Calculated properties

Cs2CaS2 (Ibam, no. 72); r²SCAN; D_calc 3.225 g/cm3; nearest-neighbor distance averaged over all atoms 3.018 Å; cell parameter a 7.715 Å; lattice parameter b 13.88 Å; lattice constant c 7.115 Å; S-site bond length averaged over the 2 nearest neighbours 2.715 Å
rock-salt BaO (Fm-3m, no. 225), under +3% shear between [001] and [110]; HSE06; nearest-neighbor distance averaged over all atoms 2.765 Å; shortest center-to-vertex distance in the Ba coordination polyhedron 2.765 Å; longest Ba bond length in the first coordination shell 2.765 Å
Mg2Pb2SeTe3 (P-4m2, no. 115); r2SCAN+rVV10; calculated lowest direct band-gap energy E_dir 1.486 eV
Sr4Mn4Sn3Ge (I4mm, no. 107); HSE06 (remark: not the ground state; doubtful); V/N 28.3 Å3/atom
RbZn2BO3Cl2 (R32, no. 155), pressure: 1.5 GPa; HSE06; calculated band gap 5.72 eV [measured: RbZn2BO3Cl2 (R32) at ambient pressure: optical gap = 6.25 eV (UV absorption edge)]
SrCu2Ga3 (P6/mmm), on the lattice of SrPd2Ga3; HSE06; calculated band gap 0.00 eV
K2GeH6 (P-3m1, no. 164); PBEsol; conduction-band effective mass 0.39 mₑ
BiSbNb2O8 (Cm); SevenNet-0 (machine-learned potential) (remark: doubtful: the cell and its end members may not have kept one structure); ΔE_mix vs. Cmc21 BiNbO4 and Cmc21 SbNbO4 -4.485 meV atom⁻¹